DFT results

Measurements on Ge0.25Si0.75 (diamond-type random alloy, Fd-3m) find a highest zone-centre phonon of 502 cm⁻¹ (film, 300 K, Raman scattering). HSE06 predicts that tetragonal ordered Ge0.25Si0.75 (space group I-42d) (+3% uniaxial strain along [100]) (remark: without LO-TO splitting) has a highest zone-center phonon of 500 cm-1.

HSE06 gives trigonal CdScTlF6 (space group P312) (on the lattice of CsScCdF6) (remark: without LO-TO splitting) a highest zone-center phonon of 470 cm-1.

PBEsol predicts that SrPtSn2Si (space group I4mm) (on the lattice of BaPtSn2Si) (remark: without LO-TO splitting) has a highest zone-center phonon of 343 cm-1.

PET-OMAD-S (machine-learned potential) gives orthorhombic ordered CdS0.5Te0.5 (space group Pmn21) (remark: without LO-TO splitting) a highest zone-center phonon of 269 cm-1.

PBEsol gives WAlO4 (space group Cmmm) (+1.2% biaxial strain in the (010) plane) (remark: without LO-TO splitting) a highest zone-center phonon of 840 cm-1.

r2SCAN predicts that stannite ZnCu2SiTe4 (space group I-42m) (remark: without LO-TO splitting) has a highest zone-center phonon of 347 cm-1.

MACE-MPA-0 (machine-learned potential) gives InAl6Sb3As4 (space group C2/m) (at 4 GPa) (remark: without LO-TO splitting) a highest zone-center phonon of 262 cm-1.

PBEsol predicts that SrCa5P3At3 (space group Cm) (at 1.5 GPa) (remark: without LO-TO splitting) has a highest zone-center phonon of 278 cm-1.

rVV10 predicts that trigonal Hf3Se5Te (space group P3m1) (remark: without LO-TO splitting) has a highest zone-center phonon of 213 cm-1.

SevenNet-l3i5 (machine-learned potential) gives ZrWCoSi2 (space group I-4m2) (+1.5% biaxial strain in the (110) plane) (remark: without LO-TO splitting) a highest zone-center phonon of 476 cm-1.

r2SCAN gives monoclinic GaIn3P3As (space group Pm) (-2.25% biaxial strain in the (001) plane) (remark: without LO-TO splitting) a highest zone-center phonon of 357 cm-1.

r2SCAN predicts that tetragonal AuIn3Sb4 (space group I-42m) (remark: without LO-TO splitting) has a highest zone-center phonon of 171 cm-1.

r2SCAN predicts that tetragonal SnPbAs2 (space group I-42d) (remark: doubtful: it relaxed to a cell whose proportions differ from the given one's by over 8%; without LO-TO splitting) has a highest zone-center phonon of 223 cm-1.

HSE06 gives hexagonal MgTi4C2P (space group P-6m2) (remark: without LO-TO splitting) a highest zone-center phonon of 617 cm-1.

PET-MAD-S 1.6 (machine-learned potential) predicts that trigonal Al3CuRu2 (space group P3m1) (remark: without LO-TO splitting) has a highest zone-center phonon of 382 cm-1.

PBEsol gives tetragonal Al4Cu2Ni (space group I4/mmm) (remark: without LO-TO splitting) a highest zone-center phonon of 385 cm-1.